With r2SCAN, we obtain for Na$_{3}$LiPa$_{2}$S$_{6}$ in #12 a cell volume per atom of 23.1 Å3/atom.
With r2SCAN, we obtain for CsC8 in P6/mmm a cell volume per atom of 14.3 Å3/atom.
With r2SCAN, we obtain for Sc$_{3}$CrC$_{4}$ in #71 a cell volume per atom of 11.5 Å3/atom.
Calculations on RbKZn$_{2}$Cl$_{6}$ in #15 with r²SCAN+rVV10 yield a cell volume per atom of 31.8 Å3/atom.
With r2SCAN, we obtain for Pd$_{6}$Zn$_{2}$Si in #189 a cell volume per atom of 14.3 Å3/atom.
With r²SCAN+rVV10, we obtain for dithiobiurea (C$_{2}$H$_{6}$N$_{4}$S$_{2}$) in #15 a cell volume per atom of 10.8 Å3/atom. Experimentally, it has a volume of 11.44 Å³/atom (diffraction).
Calculations on Hf4CuN2 in Cmcm with r2SCAN yield a cell volume per atom of 14.6 Å3/atom.
With r2SCAN, we obtain for Sc6GeAs2S3 in C2/m a cell volume per atom of 19.3 Å3/atom.
With r2SCAN, we obtain for Zr$_{2}$NbIr in #123 a cell volume per atom of 18.6 Å3/atom.
Calculations on LaGdS$_{3}$ in #62 with r2SCAN yield a cell volume per atom of 23.8 Å3/atom.
Calculations on Y5In in Cmmm with r2SCAN yield a cell volume per atom of 30.6 Å3/atom.
Calculations on Ag$_{4}$BrF$_{3}$ in #65 with r2SCAN yield a cell volume per atom of 16.8 Å3/atom.